{"formula": "SnSeTe", "case": "freestanding sheet", "xc": "GGA-PBE", "remark": "doubtful", "workfunction [eV]": 5.04}
{"formula": "antiperovskite Fe3GaN", "sg": "Pm-3m", "case": "spins ferromagnetic", "xc": "revPBE", "remark": "doubtful: it includes the strain energy of another functional's geometry", "formation energy from the elements [eV per atom]": -0.06}
{"formula": "LuAl₃N₄", "sg": "P3m1", "xc": "r²SCAN", "theoretical bandgap [eV]": 3.34}
{"formula": "FeBN₂", "sg": "P-3m1", "xc": "rev-vdW-DF2", "theoretical bandgap [eV]": 0.00}
{"formula": "NiAgAl₂", "sg": "R3m", "case": "(0001) in-plane biaxial strain of +3%", "xc": "GGA-PBE", "density of states within about 0.2 eV of the Fermi energy [states/eV per atom]": 0.538, "average vF [10⁵ m/s]": 5.341, "mean in-plane stress (negative in compression) [GPa]": 4.384}
{"formula": "ZrTa₃Si₂", "sg": "Pmc2₁", "case": "(001) in-plane biaxial strain of +1.5%", "xc": "GGA-PBE", "average volume per atom [Å^3/atom]": 17.3}
{"formula": "trigonal Te", "sg": "P3₂21", "experiment": "highest zone-centre phonon 141 cm⁻¹ (Raman at room temperature)", "xc": "PBEsol+D3", "remark": "without LO-TO splitting", "highest optical phonon frequency at Γ [cm⁻¹]": 128}
{"formula": "ScCu₂GaO₄", "sg": "P-3m1", "xc": "PBE+U", "average volume per atom [Å^3/atom]": 12.3}
{"formula": "LiCaAgAl", "sg": "F-43m", "case": "at 10 GPa", "xc": "GGA-PBEsol", "theoretical bandgap [eV]": 0.00}
{"formula": "Ti₃Si₃N₈", "sg": "Pm", "xc": "HSE", "theoretical direct band gap [eV]": 3.074}
{"formula": "InSc₃O₆", "sg": "R-3", "xc": "MACE-MPA-0 (machine-learned potential)", "C44 [GPa]": 77.29, "VRH Poisson's ratio": 0.300, "polycrystalline longitudinal sound velocity [km s⁻¹]": 7.543, "vt (polycrystal) [km s⁻¹]": 4.031, "θD^el [K]": 580.5}
{"formula": "α-GeTe", "sg": "R3m", "case": "-1.2% uniaxial strain along [0001]", "xc": "GGA-PBE", "lowest q = 0 optical phonon frequency ν_opt (minus sign if imaginary) [cm⁻¹]": 112.6}
{"formula": "Ag₂NiSn", "sg": "Fm-3m", "xc": "GGA-PBEsol", "a [Å]": 6.396, "density [g/cc]": 9.979, "average nearest-neighbor distance [Å]": 2.770}
{"formula": "Ge₃Si", "sg": "R3m", "case": "(0001) in-plane biaxial strain of -0.75%", "xc": "GFN1-xTB (tight binding)", "remark": "doubtful: the gap is so narrow that the bands may be crossed or inverted", "theoretical bandgap [eV]": 0.12}
{"formula": "HfZrS2Se2", "case": "sheet, +2% biaxial strain in its plane", "xc": "optB86b-vdW", "electron affinity (EA) [eV]": 5.24}
{"formula": "YSn2Pb", "sg": "P4/mmm", "xc": "GGA-PBE", "formation energy from the elements [eV per atom]": -0.38}
{"formula": "PdSb", "sg": "P6₃/mmc", "case": "wurtzite-type initial configuration", "xc": "LDA (VWN)", "remark": "doubtful: it includes the strain energy of another functional's geometry", "total energy with respect to the P63/mmc structure [meV per atom]": 327.8}
{"formula": "MnCo₂", "sg": "P-3m1", "xc": "r²SCAN", "remark": "doubtful: it includes the strain energy of another functional's geometry", "formation energy from the elements [eV per atom]": 0.44}
{"formula": "Sn₂CGe", "sg": "P-4m2", "xc": "PET-OMAD-S (machine-learned potential)", "B0 [GPa]": 78}
{"formula": "W₃GeSi₅", "sg": "Cm", "case": "uniaxial strain ε = -1.5% along [010]", "xc": "LDA", "strain energy Es [meV per atom]": 4.576, "uniaxial stress (tension positive) [GPa]": -7.344}
{"formula": "zinc-blende ZnSe", "case": "(001) in-plane biaxial strain of +1.2%", "experiment": "unstrained ZnSe (F-43m): electron mass 0.13 m_e", "xc": "GGA-PBEsol", "average electron effective mass [m0]": 0.09}
{"formula": "GaAl₂As₃", "sg": "P3m1", "case": "(0001) in-plane biaxial strain of +1.2%", "xc": "GGA-PBEsol", "remark": "without LO-TO splitting", "highest optical phonon frequency at Γ [cm⁻¹]": 365}
{"formula": "SiTe₂", "sg": "I-42d", "xc": "GGA-PBEsol", "remark": "without LO-TO splitting", "highest optical phonon frequency at Γ [cm⁻¹]": 374}
{"formula": "rock-salt CdS", "sg": "Fm-3m", "experiment": "CdS (hexagonal, P63mc): formation enthalpy -161.9 kJ/mol, or -0.839 eV/atom", "xc": "GGA-PBEsol", "formation energy from the elements [eV per atom]": -0.56}
{"formula": "Sn₅S₂Se₃", "sg": "C2/m", "xc": "GGA-PBEsol", "density [g/cc]": 5.917, "average nearest-neighbor distance [Å]": 2.899, "a [Å]": 13.73, "lattice parameter b [Å]": 4.147, "lattice parameter c [Å]": 10.12, "interaxial angle β in the conventional cell [°]": 119.4}
{"formula": "Ru₃Cu", "sg": "Pmm2", "xc": "GGA-PBEsol", "lowest q = 0 optical phonon frequency ν_opt (minus sign if imaginary) [cm⁻¹]": 129.8}
{"formula": "InGaN2", "sg": "P-4m2", "case": "+1% biaxial strain in the (001) plane", "experiment": "In0.5Ga0.5N (alloy, wurtzite, P63mc): band gap 1.75 eV (film, 295 K, optical absorption)", "xc": "r²SCAN+D4", "theoretical direct band gap [eV]": 0.677}
{"formula": "Co4GeBi", "sg": "P-6m2", "xc": "GGA-PBE", "average volume per atom [Å^3/atom]": 13.5}
{"formula": "Na4RuIrO6", "sg": "C2", "case": "+0.5% uniaxial strain along [100]", "xc": "GGA-PBEsol", "average volume per atom [Å^3/atom]": 11.2}
{"formula": "BaAlGe", "sg": "P-6m2", "xc": "PET-MAD-S 1.6 (machine-learned potential)", "remark": "without LO-TO splitting", "highest optical phonon frequency at Γ [cm⁻¹]": 340}
{"formula": "In₃V₃N₈", "sg": "Pm", "case": "(001) in-plane biaxial strain of +3.6%", "xc": "GGA-PBE", "remark": "doubtful", "hole effective mass mh* harmonically averaged over directions [m0]": 1.573}
{"formula": "TiSi₂O₆", "sg": "C2", "case": "(100) in-plane biaxial strain of +0.5%", "xc": "GGA-PBEsol", "remark": "doubtful", "average electron effective mass [m0]": 5.36}